DFT results

When the Tm-Ni-Sn compound TmNi₉Sn₂ (space group P4/mbm, #127) is calculated with DFT (PBE), the volume is 13.5 Å³ per atom.
We ran B3LYP on KBiHf₂O₆ (potassium bismuth hafnium oxide) (space group Amm2, #38) (P = 15 GPa) and found that its calculated band gap is 5.63 eV.
When Sb₃InS₃Se₃ (space group R3m, #160) is calculated with DFT-LDA, the volume is 23.8 Å³ per atom.
We ran DFT (r2SCAN) on MnP-type WP (space group Pnma, #62) (remark: doubtful: it includes the strain energy of another functional's geometry) and found that its formation energy is -0.38 eV per atom.
When Hg2H (space group P-3m1) is calculated with DFT (PBE), the density of states within about 0.2 eV of the Fermi level is 0.235 states/eV per atom and the mean Fermi velocity is 11.21 10⁵ m/s.
We ran WC on a freestanding sheet of Zr₃SnS₈ (zirconium tin sulfide) and found that its density of states within about 0.2 eV of the Fermi level is 0.072 states/eV per atom.
When SnGeO₄ (space group Cmmm, #65) (+1.5% isotropic strain within the (010) plane) is calculated with CHGNet 0.3.0 (machine-learned potential) (remark: without LO-TO splitting), the highest zone-center phonon is 699 cm⁻¹.
We ran DFT (r2SCAN) on ZrNCl (space group R-3m, #166) (-4.5% (0001) biaxial strain, out-of-plane dimension fixed) and found that its electron effective mass is 0.70 electron masses.
We ran MACE-MPA-0+D3(BJ) (machine-learned potential) on α-GaN and found that its formation energy is -0.64 eV per atom. Experiment gives it a formation enthalpy of -130 kJ/mol (a quantity whose measured values have been debated).
When Cs₂S (cesium sulfide) (space group P6₃/mmc, #194) is calculated with B3LYP, the calculated smallest direct gap is 3.951 eV.
When WTiSe2Te2 (space group P3m1) is calculated with r2SCAN+D3(BJ), the calculated band gap is 0.00 eV.
We ran PBE+U on Rb2Ni2O3F2 (space group C2/m) and found that its magnetic moment is 0.00 μB per atom.
When SnGe₃Se₄ (space group C2/m, #12) (+0.5% isotropic strain within the (001) plane) is calculated with DFT (r2SCAN), the longest distance from Sn to its first shell of neighbours is 2.957 Å and the strain normal to the (001) plane is -0.279 %.
We ran DFT (r2SCAN) on CoPtSi₂ (cobalt platinum silicide) (space group Pmc2₁, #26) and found that its calculated band gap is 0.00 eV.
We ran DFT (PBEsol) on Ti2NBr (space group P-6m2) (-1% biaxial strain in the (0001) plane) and found that its density of states within about 0.2 eV of the Fermi level is 0.561 states/eV per atom, its mean Fermi velocity is 2.979 10⁵ m/s, its energy relative to the unstrained cell is 3.110 meV/atom and its mean in-plane stress, positive in tension is -3.848 GPa.
When chalcopyrite MgSiP₂ (+3% isotropic strain within the (001) plane) is calculated with DFT-LDA, the calculated band gap is 1.02 eV. In experiments on unstrained MgSiP2 (chalcopyrite, I-42d), the band gap is 2.34 eV (UV-vis-NIR transmittance).